formula & symmetry & case & theory & remark & result & measured \\
\hline
luzonite-type Ga$_{3}$InP$_{4}$ & - & - & PBEsol & - & reciprocal of the direction-averaged inverse hole effective mass 0.200 m0; VRH shear modulus G 45.77 GPa; Young's modulus E in the Hill approximation 115.0 GPa; single-crystal elastic constant C11 120.9 GPa; single-crystal elastic constant C12 57.82 GPa & - \\
Gd2NdAl12 & Immm & - & PBE+U & - & a 4.245 angstrom; b lattice parameter 11.45 angstrom; c-axis length 12.59 angstrom & - \\
GeSi$_{2}$O$_{6}$ & C222 & - & PBE & - & m$_{e}$* 0.55 m0 & - \\
strontium calcium hafnium oxide SrCaHf$_{2}$O$_{6}$ & I$\bar{4}$2m & - & LDA & - & atomic volume 12.7 Å3/atom & - \\
double perovskite La2CrFeO6 & R-3 & - & PBEsol & doubtful & reciprocal of the direction-averaged inverse hole effective mass 3.696 m0 & - \\
PbSrHf2O6 & Amm2 & constrained to the BaSrHf2O6 lattice & PBE & - & calculated VBM–CBM gap 3.43 eV & - \\
Li$_{2}$ZrTeO$_{6}$ & R3 & - & HSE06 & - & calculated VBM–CBM gap 4.41 eV & band gap 4.08 eV \\
intermetallic Fe$_{4}$CoPt$_{5}$ & P4/mmm & uniaxial strain ∥ [100]: -2.25%, transverse dimensions constant & PBEsol & - & avg. NN distance r$_{NN}$ 2.615 angstrom; smallest first-neighbour distance of platinum 2.615 angstrom; maximum first-shell bond length around platinum 2.676 angstrom & - \\
Mg$_{4}$SeTe$_{3}$ & P3m1 & biaxial ε$_{∥}$ = -1%, (0001) plane & PW91 & - & atomic volume 32.6 Å3/atom & - \\
barium zirconium tin oxide Ba$_{2}$ZrSnO$_{6}$ & P4/mmm & biaxially strained by +3% in the (100) plane, cell otherwise fixed & PBEsol & - & elastic strain energy 27.37 meV per atom; average in-plane stress (σ$_{xx}$ + σ$_{yy}$)/2 (tensile > 0) 9.655 GPa & - \\
Si$_{2}$CGe & Cm & -2.4% axial strain in the [100] direction & PET-OMAD-S (machine-learned potential) & - & atomic volume 14.9 Å3/atom & - \\
Pb4GeSn3 & P2 & +1% uniaxial strain along [001] & PBEsol & - & average DOS within approximately ±0.2 eV of the Fermi level 0.176 states/eV per atom; elastic strain energy 0.374 meV per atom; uniaxial stress σ (positive in tension) 0.319 GPa & - \\